Sn2SO3 in R-3m; HSE06; calculated smallest direct gap: 3.122 eV
Ge$_2$BiSbS$_5$ in Cm, No. 8, under uniaxial strain of -1% in the [001] direction; PBEsol (remark: doubtful: the gap is so narrow that the bands may be crossed or inverted); calculated smallest direct gap: 0.244 eV
PtNiGeSi in Pmn2$_1$, No. 31, (100)-plane biaxial strain: +2.4%, cell clamped out of plane; PBE; average nearest-neighbour interatomic distance: 2.424 Å; shortest Ni–neighbor distance in the first coordination shell: 2.470 Å; longest Ni bond length in the first coordination shell: 3.021 Å
gray tin (Sn); PBEsol; N(E) within ~0.2 eV of E$_F$: 0.067 states/eV per atom
RbAuSe in Cmcm, +1.6% biaxial strain in the (100) plane; GW (G₀W₀@PBEsol); calculated band-gap energy: 2.86 eV
Fe5B2Si in I4/mcm, -0.75% uniaxial strain along [001]; PET-OMat-S (machine-learned potential); V/N: 9.7 Å3/atom
intermetallic Li$_2$AgTl in Fm-3m, No. 225, using the Li$_2$AgSn cell parameters; PET-OMat-S (machine-learned potential); B$_0$: 42 GPa
cubic perovskite CsMgF$_3$, using the RbMgF$_3$ cell parameters; PBE (remark: without LO-TO splitting); highest phonon wavenumber at q = 0 (without LO–TO splitting): 361 cm-1
CaZnPF in P-6m2, No. 187, at 6 GPa; LDA; calculated band-gap energy: 0.77 eV
FeNiO$_2$ (iron nickel oxide) in P4/mmm, No. 123, biaxial ε$_∥$ = -1.5%, (001) plane; PBEsol; V/N: 9.2 Å3/atom
MgZnO$_2$ (magnesium zinc oxide) in Cm, No. 8, at 3 GPa; mBJ; m$_h$* (harmonic average over directions): 1.605 m0
MnZrO$_3$ (manganese zirconium oxide) in R-3, No. 148; PBEsol; a: 5.394 Å; c: 14.24 Å; theoretical density: 5.391 g/cm³; average nearest-neighbour interatomic distance: 2.053 Å; shortest Zr–neighbor distance in the first coordination shell: 2.039 Å; longest Zr bond length in the first coordination shell: 2.183 Å
AlB2-type ScB$_2$ in P6/mmm, No. 191; PBE; formation enthalpy: -0.85 eV/atom; vs experiment: formation enthalpy -307 kJ/mol (298 K, solute-solvent drop calorimetry)
ScAlO3 in R32; PBE (remark: doubtful); m$_h$* (harmonic average over directions): 1.787 m0
TaIrSi$_2$ (tantalum iridium silicide) in Pmn2$_1$, No. 31; PBE; V/N: 14.5 Å3/atom
Cs$_4$WTeO$_6$ in P3, No. 143; LDA (remark: doubtful); m$_h$* (harmonic average over directions): 1.252 m0
Ge$_3$C$_5$ in P-43m, No. 215; GFN1-xTB (tight binding); shear modulus (VRH average): 142.4 GPa; Young's modulus (Voigt–Reuss–Hill average): 350.0 GPa; c$_{11}$: 367.5 GPa; c$_{12}$: 138.8 GPa; c$_{44}$: 164.9 GPa; Poisson's ratio (Voigt–Reuss–Hill average): 0.229
intermetallic TaZr$_2$W$_4$Al in P4/mmm, No. 123; r2SCAN; calculated band-gap energy: 0.00 eV
Cs2NaInF6 in Fm-3m; PBE (remark: without LO-TO splitting); highest phonon wavenumber at q = 0 (without LO–TO splitting): 448 cm-1
HfTi$_4$S$_3$Se$_7$ in P3m1, No. 156, biaxial ε$_∥$ = -2.4%, (0001) plane; PBEsol; calculated band-gap energy: 0.00 eV
Ga3P2Sb in I-4m2, -1.5% biaxial strain in the (110) plane; PBEsol; V/N: 22.3 Å3/atom
TaMoC2 in R-3m, at 9 GPa; PBE; ΔV/V: -2.573 %
Zr4Co7Ge6 in Im-3m, +1% uniaxial strain along [001], other dimensions held; LDA; calculated band-gap energy: 0.00 eV
SnS (tin sulfide) in Pnma, No. 62, biaxial ε$_∥$ = +1.5%, (100) plane; PBEsol; longest S bond length in the first coordination shell: 2.680 Å; strain perpendicular to the (100) plane: -0.963 %